First-principles data

Compound; System; Theory; Lattice parameter a [angstrom]; Unit-cell parameter c [angstrom]; Density [g/cm^3]; Average distance from each atom to its closest neighbor [angstrom]; Minimum first-shell distance around Au [angstrom]; Distance from gold to the furthest atom in its first coordination sphere [angstrom]; experiment
L10 AuCu; external pressure of 4.5 GPa; GGA-PBE; 2.850; 3.585; 14.85; 2.697; 2.697; 2.850; "AuCu (tetra-auricupride, P4/mmm) at ambient pressure: density = 15.03 g/cm³; AuCu (P4/mmm) at ambient pressure: a = 2.8, c = 3.67 Å (X-ray diffraction)"